Calculated properties

1. Nb2TiVSe8 (C2/m): HSEsol max. atomic spin moment ms 2.067 μ_B
2. HfSiO4 (hafnium(IV) silicate) (P2), +4.5% shear strain between [001] and [010]: GGA-PBE calculated direct band gap 4.806 eV
3. CoNiAl2 (Cmcm), -1% biaxial strain in the (001) plane: GGA-PBE magnetization M 0.07 μ_B/atom
4. NaBe2BO3F2 (R32), at 5 GPa: TPSS calculated direct band gap 7.182 eV
5. NbMoN2 (P-6m2): r2SCAN meta-GGA electronic DOS in a window of about ±0.2 eV centered on the Fermi energy 0.387 states/eV per atom
6. Lu2Co21B6 (Fm-3m): GGA-PBE max. atomic spin moment ms 1.660 μ_B
7. BC8 germanium, -3% biaxial strain in the (111) plane: rev-vdW-DF2 volume 21.6 A^3/atom [measured: unstrained Ge (Fd-3m): volume = 22.64 Å³/atom (298 K, diffraction)]
8. WMoS3Se (P3m1), -0.8% biaxial strain in the (0001) plane: GFN1-xTB (tight binding) (remark: doubtful: it relaxed to a cell whose proportions differ from the given one's by over 8%) calculated direct band gap 0.887 eV
9. ZrWO5 (Amm2): GGA-PBE calculated direct band gap 0.538 eV
10. TiRh (P-6m2): GGA-PBEsol electronic DOS in a window of about ±0.2 eV centered on the Fermi energy 1.452 states/eV per atom, ⟨vF⟩ 2.666 10⁵ m/s
11. HfO2 (P42/nmc), -3.6% biaxial strain in the (100) plane: DFT-LDA (remark: without LO-TO splitting) highest optical phonon frequency at Γ 746 cm⁻¹ [measured: unstrained HfO2 (P21/c): highest zone-centre phonon = 773 cm⁻¹ (Raman scattering)]
12. HfGe2SiO8 (C2): PET-OMat-S (machine-learned potential) bulk modulus 10 GPa
13. Ti3P2S3 (P-62m), -0.5% biaxial strain in the (0001) plane: GGA-PBE length of lattice vector a 6.759 angstrom, lattice constant c 3.401 angstrom, density ρ 3.723 g/cm3, average distance from each atom to its closest neighbor 2.437 angstrom, shortest bond length from P to its first coordination sphere 2.679 angstrom, d_max from P to its first coordination shell 2.679 angstrom
14. Pd4PtGe (P-6m2): MACE-MPA-0 (machine-learned potential) enthalpy of formation -0.19 eV atom⁻¹
15. FeCu (I41/amd): GGA-PBE magnetization M 1.22 μ_B/atom [measured: FeCu (alloy, Fm-3m): saturation moment per atom = 1.162 μB (0 K, saturation magnetization)]
16. alpha-LiAlO2 (R-3m): GGA-PBE harmonic average of the effective mass of holes over crystal directions 1.808 m_0
17. ordered Mg0.25Cd0.75O (P3m1): GGA-PBEsol volume 15.2 A^3/atom
18. ordered Cd0.8Zn0.2Te (R3m): AM05 effective mass of electrons 0.07 m_0
19. TaSiCSn (P3m1): GGA-PBEsol electronic DOS in a window of about ±0.4 eV centered on the Fermi energy 0.670 states/eV per atom
20. CoGe (cobalt monogermanide) (F-43m): r2SCAN+rVV10 (remark: doubtful: it includes the strain energy of another functional's geometry) ΔE (vs. P213 phase) 728.7 meV/atom
21. Ba2CuS3 (P-6): PW91 electronic DOS in a window of about ±0.2 eV centered on the Fermi energy 0.678 states/eV per atom, spin polarization near the Fermi level -35.62 %, max. atomic spin moment ms 0.305 μ_B
22. TaMoS4, isolated sheet, +1.5% biaxial strain in its plane: GGA-PBE work function φ 6.00 eV
23. LiAlPtSn (F-43m): GGA-PBEsol lowest optical phonon frequency at Γ (imaginary shown as negative) 117.7 cm⁻¹
24. HfVO4 (P-4m2): revTPSS (remark: doubtful: it includes the strain energy of another functional's geometry) enthalpy of formation -2.76 eV atom⁻¹
25. Ba2NiSi2O7 (P2_12_12): PBE+U max. atomic spin moment ms 1.810 μ_B
26. Li4PH (I4_1/a): GGA-PBEsol harmonic average of the effective mass of holes over crystal directions 1.302 m_0, isotropic shear modulus μ (Hill approximation) 14.09 GPa, Hill-averaged Young's modulus 36.65 GPa, c11 41.80 GPa, c12 23.00 GPa
27. Sr2RuTaO6 (P4/mmm): HSE06 hybrid DFT calculated energy band gap 0.00 eV
28. Ba3ZrNb2O9 (P-3m1): GGA-PBEsol enthalpy of formation -3.09 eV atom⁻¹
29. spinel dicobalt silicate, +1% biaxial strain in the (001) plane, other dimensions held: PET-OMat-S (machine-learned potential) strain-induced change in total energy 2.525 meV/atom, average in-plane normal stress (+ tensile, − compressive) 3.963 GPa
30. Zn4BiVO8 (C2/m): PBE+U magnetization M 0.03 μ_B/atom
31. LiMn2S4 (Fd-3m), -2.25% uniaxial strain along [110]: GGA-PBE volume 16.9 A^3/atom
32. Mn3IrC (P-4m2), on the lattice of Mn3IrN: GGA-PBE average distance from each atom to its closest neighbor 2.075 angstrom, average C-site bond length (6 nearest neighbors) 1.934 angstrom